Calculated properties

Q: What does r2SCAN with spin-orbit coupling give for Tl₃InCl₄ (thallium indium chloride) in R3̄m?
A: The spin splitting at the top of the valence band with the r2SCAN meta-GGA is 0.000 meV, the r2SCAN Rashba coefficient α_R at the valence band maximum is 0.00 eV Å, the conduction-band-edge spin splitting calculated with r²SCAN is 0.000 meV, the r2SCAN Rashba coefficient α_R at the CBM is 0.00 eV Å and the r2SCAN VBM valley splitting is 0.000 meV.

Q: What does r2SCAN+rVV10, for the best-conducting or the mean polarisation give for NaSc₄Se₅ (sodium scandium selenide) in Immm (remark: above a zero of ε1 at 1.68 eV that is too damped to count)?
A: The first plasmon energy E_p (best-conducting or mean polarisation) is 18.10 eV.

Task: estimate the DFT (r2SCAN) result for BaTiO3 in Pnma.
Answer: volume 13 Å^3/atom
As measured, BaTiO3 (R3m) has a volume of 12.83 Å³/atom (diffraction).

Task: estimate the DFT (r2SCAN) result for Ti2TaSb in Fm-3m.
Answer: magnetization M 0.0 μB per atom